{"compound": "BaCu2HfS4", "space_group": "I222", "system": "+2.4% [100] uniaxial strain, lateral dimensions fixed", "method": "HSE06 hybrid DFT", "calculated min. direct gap [eV]": 2.538}
{"compound": "BeCuAuSiSe4", "space_group": "I-4", "method": "DFT-LDA", "remark": "doubtful: the gap is so narrow that the bands may be crossed or inverted", "calculated VBM–CBM gap [eV]": 0.10}
{"compound": "orthorhombic MgSiN2", "space_group": "Pna21", "system": "-0.8% biaxial strain in the (001) plane", "expt.": "unstrained MgSiN2 (wurtzite-derived orthorhombic, Pna21): highest zone-centre phonon = 1026 cm⁻¹ (powder, Raman)", "method": "r2SCAN meta-GGA", "remark": "without LO-TO splitting", "highest-frequency Γ mode without LO–TO splitting [cm^-1]": 974}
{"compound": "Hf3ZrTi2Au3Cu3", "space_group": "Cmm2", "system": "uniaxial [001] strain of -1.2%", "method": "r²SCAN+SOC", "average DOS within approximately ±0.4 eV of the Fermi level [states/eV per atom]": 0.509}
{"compound": "ordered Ge0.125Si0.875C", "space_group": "F-43m", "method": "r2SCAN meta-GGA", "lowest Γ-point phonon frequency excluding acoustic modes (imaginary reported as negative) [cm^-1]": 213.2, "average lattice thermal conductivity at room temperature [W m⁻¹ K⁻¹]": 204.7, "lattice thermal conductivity (κ_xx + κ_yy + κ_zz)/3 at room temperature with one isotope per element [W m⁻¹ K⁻¹]": 262.4}
{"compound": "TiSnO4", "space_group": "Cmmm", "method": "PET-OMat-S+D3(BJ) (machine-learned potential)", "highest Γ-point phonon frequency of the simulation cell [cm^-1]": 755.4}
{"compound": "CoPdCu", "space_group": "Imm2", "method": "r2SCAN meta-GGA", "average DOS within approximately ±0.2 eV of the Fermi level [states/eV per atom]": 0.751, "average band velocity magnitude at E_F [10⁵ m/s]": 3.705, "spin polarization near the Fermi level [%]": -61.37, "maximum local spin moment [Bohr magnetons]": 2.147}
{"compound": "hafnium silicate (HfSiO4)", "space_group": "I4_1/a", "system": "using the TiSiO4 cell parameters", "expt.": "unstrained HfSiO4 (amorphous): band gap = 6.0 eV", "method": "HSE06 hybrid DFT", "calculated VBM–CBM gap [eV]": 7.06}
{"compound": "PbSi4C4Sn", "space_group": "P3m1", "system": "using the GeSi4C4Sn cell parameters", "method": "DFT (PBEsol)", "average DOS within approximately ±0.2 eV of the Fermi level [states/eV per atom]": 0.357}
{"compound": "4H-silicon carbide", "system": "ε_biax = +0.5% in the (10-10) plane", "method": "Tersoff (force field)", "strain energy [meV per atom]": 0.898, "average in-plane stress (tensile positive) [GPa]": 2.827}
{"compound": "MgPb2S2Se", "space_group": "I4/mmm", "method": "DFT (PBEsol)", "elastic tensor component C13 [GPa]": 21.63, "elastic tensor component C33 [GPa]": 121.3, "elastic tensor component C44 [GPa]": 6.84, "median photon energy hν for optical transitions [eV]": 3.270, "polycrystalline Poisson's ratio ν (Hill average)": 0.331}
{"compound": "Lu2BiSbO6", "space_group": "R3", "system": "ε_biax = +1% in the (0001) plane", "method": "MS-B86bl", "remark": "doubtful", "average volume per atom [Å3/atom]": 17.6}
{"compound": "Li2CaMgBr4Cl2", "space_group": "P1", "system": "uniaxial [010] strain of -2%", "method": "M11", "calculated VBM–CBM gap [eV]": 10.74}
{"compound": "HfInS2", "space_group": "R-3m", "method": "DFT-LDA", "calculated VBM–CBM gap [eV]": 0.00}
{"compound": "Sr2PbS4", "space_group": "P21/m", "method": "HSE06 hybrid DFT", "lowest Γ-point phonon frequency excluding acoustic modes (imaginary reported as negative) [cm^-1]": -79.65}
{"compound": "HgSiTe", "space_group": "Pmn21", "method": "DFT (PBEsol)", "D_calc [g/cm^3]": 7.787, "mean nearest-neighbour distance [angstrom]": 2.723, "lattice parameter along the a axis [angstrom]": 3.901, "b-axis length [angstrom]": 6.852, "c lattice constant [angstrom]": 5.684, "Te-site bond length averaged over the 5 nearest neighbours [angstrom]": 2.837}
{"compound": "Rh2Cu3", "space_group": "R-3m", "method": "r2SCAN meta-GGA", "average DOS within approximately ±0.2 eV of the Fermi level [states/eV per atom]": 0.841}
{"compound": "RbTlO2", "space_group": "R-3m", "method": "DFT-LDA", "calculated min. direct gap [eV]": 1.200}
{"compound": "Sc2Al2AsS3", "space_group": "Imm2", "method": "DFT (PBEsol)", "calculated VBM–CBM gap [eV]": 0.00}
{"compound": "potassium hexafluoroosmate(V) (KOsF6)", "space_group": "R-3m", "method": "HSE12", "remark": "without LO-TO splitting", "highest-frequency Γ mode without LO–TO splitting [cm^-1]": 707}
{"compound": "CaF2-type nickel disilicide", "system": "ε_biax = +2.25% in the (110) plane", "method": "HSE06 hybrid DFT", "calculated VBM–CBM gap [eV]": 0.00}
{"compound": "BaSrZn2O2S2", "space_group": "P3m1", "method": "r²SCAN+D3(BJ)", "E_f [eV atom⁻¹]": -2.07}
{"compound": "oxygen (O)", "space_group": "Cmcm", "system": "3 GPa", "method": "vdW-DF-cx", "average volume per atom [Å3/atom]": 10.3}
{"compound": "Cs2SnBrI3", "space_group": "Immm", "method": "PET-OMat-S (machine-learned potential)", "E_f [eV atom⁻¹]": -1.32}